First-principles data

compound & symmetry & theory & average volume per atom [Å³ per atom] & experiment \\
\hline
Ba1 Na1 Sb1 & P4/nmm, No. 129 & r2SCAN & 35.6 & - \\
calcite-type indium(III) borate & - & r²SCAN+rVV10 & 10.4 & volume 10.36 Å³/atom (296 K, diffraction) \\
BaAsS3 & P21/c & r²SCAN+rVV10 & 25.5 & - \\
FeGe$_{2}$ (iron digermanide) & I4/mcm, No. 140 & PBE & 14.4 & - \\
ZnGa$_{2}$S$_{4}$ (zinc gallium sulfide) & P2$_{1}$/m, No. 11 & r²SCAN+rVV10 & 20.0 & - \\
hcp Al & P63/mmc & r2SCAN & 16.0 & Al (Fm-3m): volume 16.60 Å³/atom (diffraction) \\
As1 O2 Tl1 & Cc, No. 9 & r²SCAN+rVV10 & 18.6 & - \\
WB2P4 & P63mc & r2SCAN & 13.7 & - \\
Cs1 Li1 Lu2 O4 & R3m, No. 160 & r2SCAN & 15.1 & - \\
Mg$_{2}$B$_{2}$O$_{5}$ (dimagnesium diborate) & P$\bar{1}$, No. 2 & r2SCAN & 9.5 & volume 9.52 Å³/atom (296 K, diffraction) \\
Al1 Ga1 O3 & R$\bar{3}$, No. 148 & r2SCAN & 9.1 & - \\
Ca3 H10 K2 Na2 & I4/mmm, No. 139 & r2SCAN & 17.0 & - \\
DyCuAs2 & P4/nmm & r2SCAN & 18.5 & volume 18.57 Å³/atom (295 K, diffraction) \\
AcPd2B & Cmcm & r2SCAN & 20.8 & - \\
Br1 La1 Te1 & Pnma, No. 62 & r2SCAN & 30.8 & - \\
Cd(OH)$_{2}$·2H$_{2}$O & C2/m, No. 12 & r²SCAN+rVV10 & 8.2 & - \\
Na2MgF4 & I4/mmm & r2SCAN & 12.4 & - \\
Mg4 Ni3 Si4 & Pm, No. 6 & r2SCAN & 15.3 & - \\
Os1 Si1 Zr1 & P$\bar{6}$2m, No. 189 & r2SCAN & 15.9 & - \\
tungsten aluminium boride MAB phase & - & r2SCAN & 11.5 & - \\
InOCl (indium oxide chloride) & Pmmn, No. 59 & r2SCAN & 20.2 & - \\
Ba2 Cu2 O3 & C2/m, No. 12 & r2SCAN & 21.1 & - \\
Fe2 Hf1 Si2 & I4/mmm, No. 139 & r2SCAN & 14.0 & - \\
orthorhombic barium cerium oxide & Pnma, No. 62 & r2SCAN & 17.1 & volume 17.01 Å³/atom (diffraction) \\